First-principles data

tetragonal MgInVO4 in P4_1, no. 76 / r2SCAN+U / shear modulus μ 67.6 GPa / E 178 GPa / ν 0.31 / calculated density 5.13 g/cc / hydrostatic bulk modulus 160 GPa / universal anisotropy index A^U 0.30
tetragonal Zr2TiAs2 in P4/mbm, no. 127 / DFT-r2SCAN / shear modulus μ 73.8 GPa / E 187 GPa / ν 0.27 / calculated density 6.88 g/cc / hydrostatic bulk modulus 134 GPa / universal anisotropy index A^U 0.19
tetragonal TiCoZn in P4mm, no. 99 / DFT-r2SCAN / shear modulus μ 72.7 GPa / E 184 GPa / ν 0.27 / calculated density 7.06 g/cc / hydrostatic bulk modulus 132 GPa / universal anisotropy index A^U 0.34
rhombohedral Sc4Rh2PdZn in R-3m, no. 166 / DFT-r2SCAN / shear modulus μ 44.9 GPa / E 120 GPa / ν 0.34 / calculated density 6.68 g/cc / hydrostatic bulk modulus 123 GPa / universal anisotropy index A^U 0.05
hexagonal HfZr2 in P6/mmm, no. 191 / DFT-r2SCAN / shear modulus μ 59.7 GPa / E 150 GPa / ν 0.26 / calculated density 8.82 g/cc / hydrostatic bulk modulus 103 GPa / universal anisotropy index A^U 0.27
cubic manganese mononitride in F-43m, no. 216 / DFT-r2SCAN / shear modulus μ 38.4 GPa / E 107 GPa / ν 0.39 / calculated density 5.22 g/cc / hydrostatic bulk modulus 157 GPa / universal anisotropy index A^U 0.44; vs experiment: MnN (I4/mmm): bulk modulus 173 GPa (powder, X-ray diffraction in a diamond anvil cell)
hexagonal WMoCo2P4 in P-6m2, no. 187 / DFT-r2SCAN / shear modulus μ 135 GPa / E 337 GPa / ν 0.25 / calculated density 8.29 g/cc / hydrostatic bulk modulus 224 GPa / universal anisotropy index A^U 0.19
orthorhombic WRu3 in Imm2, no. 44 / DFT-r2SCAN / shear modulus μ 175 GPa / E 447 GPa / ν 0.28 / calculated density 14.4 g/cc / hydrostatic bulk modulus 332 GPa / universal anisotropy index A^U 0.05
FeBe5 in F-43m / DFT-r2SCAN / shear modulus μ 127 GPa / E 285 GPa / ν 0.13 / calculated density 3.31 g/cc / hydrostatic bulk modulus 127 GPa / universal anisotropy index A^U 0.04; vs experiment: FeBe5 (phase not stated): density 3.289 g/cm³ (X-ray density)
orthorhombic ordered Ba0.5Sr0.5Zn2 in Imm2, no. 44 / DFT-r2SCAN / shear modulus μ 10.7 GPa / E 29.3 GPa / ν 0.36 / calculated density 5.46 g/cc / hydrostatic bulk modulus 35.1 GPa / universal anisotropy index A^U 1.2
orthorhombic ScCu2Zn10 in Fmmm, no. 69 / DFT-r2SCAN / shear modulus μ 50.1 GPa / E 130 GPa / ν 0.29 / calculated density 7.41 g/cc / hydrostatic bulk modulus 105 GPa / universal anisotropy index A^U 0.33
orthorhombic NaCuZrTe3 in Pnma, no. 62 / r2SCAN+rVV10 / shear modulus μ 15.0 GPa / E 39.1 GPa / ν 0.30 / calculated density 5.76 g/cc / hydrostatic bulk modulus 30.1 GPa / universal anisotropy index A^U 1.9
FeIr4ZnGa2 in P4/mmm / DFT-r2SCAN / shear modulus μ 108 GPa / E 283 GPa / ν 0.31 / calculated density 15.7 g/cc / hydrostatic bulk modulus 250 GPa / universal anisotropy index A^U 0.19
orthorhombic Zr4AuN2 in Cmcm, no. 63 / DFT-r2SCAN / shear modulus μ 94.5 GPa / E 242 GPa / ν 0.28 / calculated density 8.72 g/cc / hydrostatic bulk modulus 186 GPa / universal anisotropy index A^U 0.21
BaLaAuS3 in Pnma / r2SCAN+rVV10 / shear modulus μ 24.1 GPa / E 63.0 GPa / ν 0.30 / calculated density 6.16 g/cc / hydrostatic bulk modulus 53.0 GPa / universal anisotropy index A^U 1.4
PbSb2Te4 in R-3m / r2SCAN+rVV10 / shear modulus μ 21.9 GPa / E 53.7 GPa / ν 0.23 / calculated density 6.87 g/cc / hydrostatic bulk modulus 31.1 GPa / universal anisotropy index A^U 1.8
monoclinic CsTmP4O12·6H2O in C2/c, no. 15 / DFT-r2SCAN / shear modulus μ 16.8 GPa / E 42.7 GPa / ν 0.27 / calculated density 3.05 g/cc / hydrostatic bulk modulus 29.1 GPa / universal anisotropy index A^U 1.2
tetragonal Mo2NiRu in P4/mmm, no. 123 / DFT-r2SCAN / shear modulus μ 124 GPa / E 324 GPa / ν 0.31 / calculated density 10.6 g/cc / hydrostatic bulk modulus 279 GPa / universal anisotropy index A^U 1.4
rhombohedral CrRh4Ga3 in R-3m, no. 166 / DFT-r2SCAN / shear modulus μ 85.3 GPa / E 225 GPa / ν 0.32 / calculated density 10.3 g/cc / hydrostatic bulk modulus 206 GPa / universal anisotropy index A^U 0.35
AgRuF7 in P21/c / r2SCAN+rVV10 / shear modulus μ 9.7 GPa / E 25.7 GPa / ν 0.33 / calculated density 4.65 g/cc / hydrostatic bulk modulus 24.6 GPa / universal anisotropy index A^U 1.4
tetragonal Ti3MnRu4 in P4/mmm, no. 123 / DFT-r2SCAN / shear modulus μ 109 GPa / E 280 GPa / ν 0.28 / calculated density 8.77 g/cc / hydrostatic bulk modulus 214 GPa / universal anisotropy index A^U 0.14
orthorhombic Rb2VBr6 in Immm, no. 71 / r2SCAN+U+rVV10 / shear modulus μ 7.7 GPa / E 20.1 GPa / ν 0.31 / calculated density 4.22 g/cc / hydrostatic bulk modulus 18.0 GPa / universal anisotropy index A^U 2.7
ZnCrP2O7 in P-1 / r2SCAN+U / shear modulus μ 51.7 GPa / E 136 GPa / ν 0.31 / calculated density 3.96 g/cc / hydrostatic bulk modulus 111 GPa / universal anisotropy index A^U 1.2
tetragonal Sc2CuAg3 in P4mm, no. 99 / DFT-r2SCAN / shear modulus μ 41.1 GPa / E 109 GPa / ν 0.32 / calculated density 7.48 g/cc / hydrostatic bulk modulus 101 GPa / universal anisotropy index A^U 1.9